Simulation summary

At the DFT-PBE level, the neutral N vacancy (next to 2 Si and 1 Ti) in TiSiN2O (space group #9) (cell size N_atoms = 30) shows a M_tot per cell of 0.999 Bohr magnetons and a largest local spin magnetic moment μ_spin of 0.387 Bohr magnetons.
According to PBE+D3(BJ), a freestanding sheet of ordered WSe1.5S0.5 (space group #8) (2 monolayers) has a cleaving energy of 0.60 J/m^2.
Experiment gives KTcO4 (I41/a) a volume of 16.99 Å³/atom (diffraction). At the revPBE level, scheelite-type KTcO4 (space group #88) shows an atomic volume of 20.0 Å³/atom.
According to DFT-PBE, ordered Ta0.5Nb0.5C (space group #187) has an atomic volume of 13.2 Å³/atom.